How well do first-principles methods describe C5H9AuBr3N (Pnma)?

### Volume
| source | value | notes |
|---|---|---|
| r2SCAN+rVV10 | 14 Å³/atom | calculated |
| measured | 14.95 Å³/atom | 143 K, diffraction |